First-principles data

When Sc2FeAlC [P4/mmm] (P = 12 GPa) is calculated with r²SCAN+rVV10, the volume is 14 Å³/atom.

When alpha-KrF2 [I4/mmm] is calculated with vdW-DF2, the volume is 19 Å³/atom.

We ran PBEsol on TiNbSn2As2 [P4mm] ((001) plane strained biaxially by +1.5%) and found that its volume is 20 Å³/atom.

In experiments on TaSn2 (Fddd), the volume is 22.04 Å³/atom (diffraction). When TaSn2 [P6222] is calculated with PBEsol, the volume is 20 Å³/atom.

When Pd3In2Sn3 [R-3m] (P = 10 GPa) is calculated with PBEsol, the volume is 18 Å³/atom.

We ran PET-OMat-S (machine-learned potential) on UCoSn5 [P4/mmm] and found that its volume is 23 Å³/atom.

We ran PBEsol on Cu5Ge [C2/m] ((100) plane strained biaxially by -3.6%) and found that its volume is 12 Å³/atom.

When unstrained Te (P3121) is measured, the volume is 33.94 Å³/atom (diffraction). We ran BLYP on Te [P3121] (-1.2% axial strain in the [0001] direction) and found that its volume is 42 Å³/atom.

We ran LDA on GaAlPAs [Pmm2] ((001) plane strained biaxially by -1%) and found that its volume is 21 Å³/atom.

When Fe4CoGa5 [P4/mmm] ((001) plane strained biaxially by -1%) is calculated with SevenNet-l3i5 (machine-learned potential), the volume is 12 Å³/atom.

We ran r2SCAN on Hf3InP [Cmcm] (+1.6% axial strain in the [010] direction) and found that its volume is 21 Å³/atom.

When Ba2PbBr3I3 [P-62m] is calculated with r2SCAN, the volume is 36 Å³/atom.

Experiment gives Fe2B (I4/mcm) a volume of 9.24 Å³/atom (diffraction). We ran r2SCAN on Fe2B [I4/mcm] (parallel spin alignment) (remark: doubtful) and found that its volume is 9 Å³/atom.

We ran PBEsol on Ba3ZrTi2O9 [Amm2] (-0.5% biaxial strain in the (001) plane) and found that its volume is 13 Å³/atom.

When VNi3Se4 [P-42m] is calculated with r2SCAN, the volume is 19 Å³/atom.

We ran BEEF-vdW on W3MoSi2 [Fmm2] (+1% axial strain in the [100] direction) and found that its volume is 15 Å³/atom.

We ran r²SCAN+rVV10 on Ti3HfO [Pm-3m] and found that its volume is 15 Å³/atom.

When VCrPt6 [P4/mmm] (+1.5% biaxial strain in the (001) plane) is calculated with MACE-MPA-0 (machine-learned potential), the volume is 15 Å³/atom.

When Hg4SSe2Te [R3m] ((10-10) plane strained biaxially by +1.5%) is calculated with Stillinger-Weber (force field), the volume is 29 Å³/atom.

We ran PET-OMat-S (machine-learned potential) on Au2SnSb [Pmc21] and found that its volume is 23 Å³/atom.

When ScIrPdB2 [I-4m2] is calculated with r²SCAN+rVV10, the volume is 12 Å³/atom.

When Zn5S3Se2 [R3m] (-2.25% axial strain in the [0001] direction) is calculated with vdW-DF2, the volume is 22 Å³/atom.

When Cu2AlBS4 [Fmm2] is calculated with r2SCAN, the volume is 16 Å³/atom.

Experimentally, NbSe2 (P-6m2) has a volume of 21.56 Å³/atom (diffraction). When 1T-NbSe2 [P-3m1] is calculated with rVV10, the volume is 23 Å³/atom.

We ran r2SCAN on CuNb2Sb3 [P-4m2] and found that its volume is 20 Å³/atom.

In the lab, I (Cmce) shows a volume of 42.63 Å³/atom (diffraction). When orthorhombic I [Cmce] is calculated with LDA, the volume is 37 Å³/atom.

We ran r2SCAN on Sc3GaAl4N8 [Cm] ((010) plane strained biaxially by +1%) and found that its volume is 12 Å³/atom.

When Cd2Zn3S3Te2 [R3m] is calculated with PBEsol, the volume is 25 Å³/atom.

In the lab, unstrained SeO2 (P42/mbc) shows a volume of 14.75 Å³/atom (286 K, diffraction). When SeO2 [Pmc21] ((100) plane strained biaxially by -1.5%) is calculated with r²SCAN+D3(BJ), the volume is 14 Å³/atom.

We ran r²SCAN+rVV10 on BAl5N5Sb [P3m1] and found that its volume is 12 Å³/atom.

We ran r2SCAN on SnSi8C [R3m] (-2.4% axial strain in the [11-20] direction) and found that its volume is 19 Å³/atom.

We ran SevenNet-l3i5 (machine-learned potential) on Zr6SiGe5 [C2] and found that its volume is 19 Å³/atom.